- calcium fluosilicate (P63/m): r²SCAN energy of formation -3.76 eV per atom [lab value: CaSiF6 (tetragonal): formation enthalpy = -2824 kJ/mol, or -3.659 eV/atom (298.15 K)]
- Ba2Nb2O7 (Cmc21): PBEsol volume 14.6 Å³ per atom
- GaO2Rb (I-42d): HSE06 volume 16.4 Å³ per atom
- CGeMn2(10-10) slab (P63/mmc): r²SCAN work function 4.27 eV
- Ni2GaAl (Fm-3m), (110) surface: RPBE adsorption energy of H by RPBE -0.16 eV, adsorption energy of CH3 by RPBE 1.01 eV, adsorption energy of H less that of CH3 by RPBE -1.17 eV
- CsSe3S3 (P1): r2SCAN+rVV10 sphericity of the equilibrium shape 0.91
- AcAuPd4 (Cmmm): r²SCAN bulk modulus 131 GPa
- B2Hg2PrRh4 (P-31m): r²SCAN (remark: 4f levels left out) calculated band gap 0.00 eV
- Mg3ZnO4 (P63/mmc): r2SCAN+rVV10 density 3.82 g/cm³, energy above competing phases 71 meV/atom, cohesive energy 4.93 eV/atom
- Be4CuISeTe3 (P1): a search for surface states (r2SCAN) calculated part of the gap that surface states fill 0.40 eV, calculated reach of filled surface states into the gap 0.00 eV, calculated reach of empty surface states into the gap 0.40 eV
- BiCaIMg (P-3m1): r2SCAN+rVV10 volume 34.1 Å³ per atom
- FeNiSb (P-62m): PBEsol largest atomic moment 2.25 μB, magnetisation 0.58 T, size of the spin polarisation at Fermi level 12 %, lead of parallel spins over the best other order 42 meV per magnetic atom [lab value: FeNiSb (C1_b half-Heusler, F-43m): saturation moment per atom = 0.787 μB]
- BaAg2SiS4 (I-42m): DD-r2SCANH with spin-orbit coupling excess of the least direct gap over the band gap by DD-r2SCANH 0.52 eV
- half-Heusler IrSnTa: HSE06 net moment 0.00 μB per atom
- NaPSr (P-62m): G0W0 from r2SCAN least direct gap by G0W0 from r2SCAN 2.48 eV, excess of the least direct gap over the band gap by G0W0 from r2SCAN 0.00 eV
- Ba4Sc3TcO12 (Cmmm): HSE06 calculated band gap 1.58 eV
- LiTa4Os5 (C2/m), (310) surface: r²SCAN surface energy 3.01 J/m²
- B8BaS16Sr3 (P222): r²SCAN volume 20.1 Å³ per atom
- AgHf8C4S8 (P-3m1): r²SCAN net moment 0.00 μB per atom
- Be4MgS2Se3 (Cmc21): r2SCAN+rVV10 volume 17.5 Å³ per atom
- MgF2 (Fd-3m): HSE06 calculated band gap 8.58 eV [lab value: MgF2 (P42/mnm): band gap = 12.4 eV (reflectance)]
- Al6Ca3O24ScSn3Y3 (R-3c): r2SCAN+rVV10 volume 11.8 Å³ per atom
- IrSnTi2 (I4/mmm): PBEsol volume 17.2 Å³ per atom
- La8Rh7 (P-3m1): r²SCAN volume 26.4 Å³ per atom